* Ti₆C₅N (P3̄m1): SevenNet-0 (machine-learned potential) average volume per atom 10.1 Å³ per atom
* NiAs-type BaO (P63/mmc), +1% biaxial strain in the (0001) plane: GGA-PBE (remark: without LO-TO splitting) highest optical phonon frequency at Γ 405 cm-1 [experiment: unstrained BaO (Fm-3m): highest zone-centre phonon 146 cm⁻¹ (infrared TO mode)]
* TiSi₃C₄ (P3m1): GFN1-xTB (tight binding) (remark: without LO-TO splitting) highest optical phonon frequency at Γ 790 cm-1
* Pt (platinum), -1.5% (001) biaxial strain: GGA-PBEsol mean density of states in a window of roughly ±0.2 eV centred on EF 1.854 states/eV per atom, average Fermi velocity 4.086 10⁵ m/s